Task: estimate the GGA-PBE result for TiMoAl2 (P4/mmm).
Answer: density ρ 5.210 g/cm3, average nearest-neighbour interatomic distance 2.763 Å, lattice parameter a 2.763 Å, c-axis lattice parameter 8.261 Å and ⟨d⟩ from the Mo site to its 12 NNs 2.803 Å

Task: estimate the GGA-PBEsol result for Cd3HgTe2Se2 (Pm).
Answer: density ρ 6.290 g/cm3, average nearest-neighbour interatomic distance 2.688 Å, lattice parameter a 7.303 Å, cell parameter along the b axis 4.459 Å, c-axis lattice parameter 7.710 Å and cell angle beta (conventional cell) 90.01 deg

Task: estimate the GGA-PBEsol result for RuNbN2 (Pmm2).
Answer: density ρ 8.805 g/cm3, average nearest-neighbour interatomic distance 2.123 Å, lattice parameter a 2.824 Å, cell parameter along the b axis 2.885 Å, c-axis lattice parameter 5.139 Å and ⟨d⟩ from the Ru site to its 6 NNs 2.260 Å

Task: estimate the r²SCAN result for CSi3O8 (P3m1).
Answer: density ρ 2.064 g/cm3, average nearest-neighbour interatomic distance 1.497 Å, lattice parameter a 5.028 Å, c-axis lattice parameter 8.240 Å and ⟨d⟩ from the C site to its 4 NNs 1.391 Å

Task: estimate the GGA-PBEsol result for In2GaAlSb4 (I-4).
Answer: density ρ 5.366 g/cm3, average nearest-neighbour interatomic distance 2.694 Å, lattice parameter a 6.322 Å, c-axis lattice parameter 12.60 Å and ⟨d⟩ from the Sb site to its 4 NNs 2.736 Å

Q: What does GGA-PBEsol give for CoNiO2 (C2/m)?
A: The density ρ is 7.026 g/cm3, the average nearest-neighbour interatomic distance is 2.058 Å, the lattice parameter a is 5.167 Å, the cell parameter along the b axis is 2.823 Å, the c-axis lattice parameter is 5.112 Å and the cell angle beta (conventional cell) is 108.5 deg.

Q: What does GGA-PBE give for In3AlP3As (Amm2)?
A: The density ρ is 5.415 g/cm3, the average nearest-neighbour interatomic distance is 2.652 Å, the lattice parameter a is 3.853 Å, the cell parameter along the b axis is 10.98 Å, the c-axis lattice parameter is 7.816 Å and the ⟨d⟩ from the As site to its 6 NNs is 2.799 Å.

Q: What does GGA-PBEsol give for chalcopyrite AgInSe2?
A: The density ρ is 5.802 g/cm3, the average nearest-neighbour interatomic distance is 2.606 Å, the lattice parameter a is 6.061 Å, the c-axis lattice parameter is 11.86 Å and the ⟨d⟩ from the Ag site to its 4 NNs is 2.606 Å.
In experiments on it, the density is 5.81 g/cm³ (chalcopyrite, X-ray) and a = 6.09 Å (chalcopyrite, 300 K).

Q: What does GGA-PBEsol give for cubic perovskite CsMgF3 ((001) biaxial strain, ε = +0.8%)?
A: The density ρ is 4.851 g/cm3, the average nearest-neighbour interatomic distance is 2.261 Å, the d_min(Cs–first shell) is 2.952 Å, the d_max from Cs to its first coordination shell is 2.975 Å and the strain along the (001) plane normal is -0.732 %.

Q: What does GGA-PBE give for B2 RhAl?
A: The density ρ is 7.976 g/cm3, the average nearest-neighbour interatomic distance is 2.599 Å, the lattice parameter a is 3.002 Å and the ⟨d⟩ from the Rh site to its 8 NNs is 2.599 Å.
When it is measured, the density is 8.1 g/cm³ (X-ray) and a = 2.99 Å (CsCl type).

Task: estimate the r²SCAN result for RuCuAl4 (P4/mmm).
Answer: density ρ 4.586 g/cm3, average nearest-neighbour interatomic distance 2.520 Å, lattice parameter a 4.273 Å, c-axis lattice parameter 5.404 Å and ⟨d⟩ from the Ru site to its 10 NNs 2.553 Å

Task: estimate the GGA-PBEsol result for Sn3As4 (P6_3/m).
Answer: density ρ 4.916 g/cm3, average nearest-neighbour interatomic distance 2.640 Å, lattice parameter a 10.97 Å, c-axis lattice parameter 4.253 Å and ⟨d⟩ from the As site to its 3 NNs 2.657 Å

Q: What does GGA-PBE give for zincblende AlP (F-43m) (under uniaxial strain of +3.6% in the [110] direction)?
A: The density ρ is 2.267 g/cm3, the average nearest-neighbour interatomic distance is 2.386 Å, the d_min(Al–first shell) is 2.386 Å, the d_max from Al to its first coordination shell is 2.413 Å and the avg. transverse strain ε_T is -0.914 %.
In experiments on unstrained AlP (zincblende, F-43m), the density is 2.42 g/cm³ (298 K).

Q: What does GGA-PBEsol give for BaZrO3 (P6_3/mmc)?
A: The density ρ is 6.052 g/cm3, the average nearest-neighbour interatomic distance is 2.220 Å, the lattice parameter a is 5.973 Å, the c-axis lattice parameter is 14.74 Å and the ⟨d⟩ from the Zr site to its 6 NNs is 2.091 Å.
Experiment gives BaZrO3 (Pm-3m) a density of 6.26 g/cm³ (pycnometry).

Q: What does GGA-PBE give for PbMgCdSn2S5 (I4mm)?
A: The density ρ is 5.232 g/cm3, the average nearest-neighbour interatomic distance is 2.683 Å, the lattice parameter a is 4.078 Å, the c-axis lattice parameter is 28.31 Å and the ⟨d⟩ from the Mg site to its 6 NNs is 2.766 Å.

Task: estimate the r²SCAN result for AlBNAs (R3m).
Answer: density ρ 4.072 g/cm3, average nearest-neighbour interatomic distance 1.886 Å, lattice parameter a 2.989 Å, c-axis lattice parameter 40.07 Å and mean radius of the first coordination shell around the arsenic site 1.990 Å

Task: estimate the r²SCAN+D3(BJ) result for WHfS4 (P-3m1).
Answer: density ρ 6.825 g/cm3, average nearest-neighbour interatomic distance 2.475 Å, lattice parameter a 3.338 Å, c-axis lattice parameter 24.73 Å and ⟨d⟩ from the Hf site to its 6 NNs 2.506 Å

Q: What does GGA-PBEsol give for Hg3Zn3Ga2 (Amm2)?
A: The density ρ is 10.25 g/cm3, the average nearest-neighbour interatomic distance is 2.742 Å, the lattice parameter a is 5.131 Å, the cell parameter along the b axis is 6.464 Å, the c-axis lattice parameter is 9.159 Å and the ⟨d⟩ from the Hg site to its 12 NNs is 3.036 Å.

Task: estimate the GGA-PBEsol result for Ta3VC4 (Pm-3m).
Answer: density ρ 12.62 g/cm3, average nearest-neighbour interatomic distance 2.193 Å, lattice parameter a 4.387 Å and ⟨d⟩ from the Ta site to its 6 NNs 2.193 Å

Task: estimate the GGA-PBEsol result for Zr5Al2C3 (R-3m).
Answer: density ρ 5.599 g/cm3, average nearest-neighbour interatomic distance 2.425 Å, lattice parameter a 3.303 Å, c-axis lattice parameter 51.44 Å and mean radius of the first coordination shell around the zirconium site 2.297 Å

Task: estimate the GGA-PBEsol result for PtNiRu2 (C2/m).
Answer: density ρ 14.45 g/cm3, average nearest-neighbour interatomic distance 2.589 Å, lattice parameter a 8.797 Å, cell parameter along the b axis 2.665 Å, c-axis lattice parameter 4.543 Å and cell angle beta (conventional cell) 100.4 deg

Q: What does GGA-PBE give for L12 PtFe3?
A: The density ρ is 11.56 g/cm3, the average nearest-neighbour interatomic distance is 2.641 Å, the lattice parameter a is 3.735 Å and the ⟨d⟩ from the Fe site to its 12 NNs is 2.641 Å.
As measured, it has a = 3.73 Å (L1_2 cubic).

Task: estimate the GGA-PBE result for Rh (Fm-3m).
Answer: density ρ 12.17 g/cm3, average nearest-neighbour interatomic distance 2.708 Å, lattice parameter a 3.830 Å and ⟨d⟩ from the Rh site to its 12 NNs 2.708 Å
When it is measured, the density is 12.44 g/cm³ (298 K) and a = 3.803 Å (fcc).

Q: What does GGA-PBE give for HfMoCN (P3m1)?
A: The density ρ is 11.28 g/cm3, the average nearest-neighbour interatomic distance is 2.202 Å, the lattice parameter a is 3.027 Å, the c-axis lattice parameter is 5.573 Å and the ⟨d⟩ from the Mo site to its 6 NNs is 2.184 Å.

Task: estimate the r²SCAN result for CuIn5O8 (F-43m) (under uniaxial strain of +1% in the [001] direction).
Answer: density ρ 6.763 g/cm3, average nearest-neighbour interatomic distance 2.128 Å, d_min(Cu–first shell) 2.104 Å, d_max from Cu to its first coordination shell 2.104 Å and avg. transverse strain ε_T -0.385 %

Q: What does LDA give for Li2TaNbO6 (R3) (R3 ordering, 60% unlike pairs)?
A: The density ρ is 5.918 g/cm3, the average nearest-neighbour interatomic distance is 1.898 Å, the lattice parameter a is 5.154 Å and the c-axis lattice parameter is 28.09 Å.

Task: estimate the GGA-PBE result for Ta3Hf5Si8 (Pmm2).
Answer: density ρ 10.03 g/cm3, average nearest-neighbour interatomic distance 2.647 Å, lattice parameter a 3.765 Å, cell parameter along the b axis 7.432 Å, c-axis lattice parameter 9.824 Å and ⟨d⟩ from the Hf site to its 12 NNs 2.989 Å

Task: estimate the rev-vdW-DF2 result for MgPbF4 (Pmn2_1).
Answer: density ρ 6.503 g/cm3, average nearest-neighbour interatomic distance 2.124 Å, lattice parameter a 3.786 Å, cell parameter along the b axis 6.082 Å, c-axis lattice parameter 6.821 Å and ⟨d⟩ from the Pb site to its 4 NNs 2.472 Å

Q: What does GGA-PBEsol give for AsB3O6 (C2)?
A: The density ρ is 3.088 g/cm3, the average nearest-neighbour interatomic distance is 1.415 Å, the c-axis lattice parameter is 6.294 Å, the cell angle beta (conventional cell) is 105.3 deg and the ⟨d⟩ from the As site to its 6 NNs is 2.238 Å.

Q: What does GGA-PBEsol give for CuZr (R-3m)?
A: The density ρ is 7.375 g/cm3, the average nearest-neighbour interatomic distance is 2.808 Å, the lattice parameter a is 3.024 Å, the c-axis lattice parameter is 13.20 Å and the minimum distance from Cu to any other atom is 2.808 Å.
In the lab, CuZr (amorphous) shows a density of 7.3 g/cm³ (melt-spun metallic glass ribbon).

Q: What does GGA-PBEsol give for Ta2Si (P-3m1)?
A: The density ρ is 12.54 g/cm3, the average nearest-neighbour interatomic distance is 2.556 Å, the lattice parameter a is 3.290 Å, the c-axis lattice parameter is 5.511 Å and the ⟨d⟩ from the Si site to its 6 NNs is 2.556 Å.
When Ta2Si (Al2Cu type, I4/mcm) is measured, the density is 13.56 g/cm³.

Q: What does GGA-PBE give for In4AlSb5 (R3m)?
A: The density ρ is 5.170 g/cm3, the average nearest-neighbour interatomic distance is 2.815 Å, the lattice parameter a is 4.633 Å, the c-axis lattice parameter is 56.77 Å and the ⟨d⟩ from the Al site to its 4 NNs is 2.767 Å.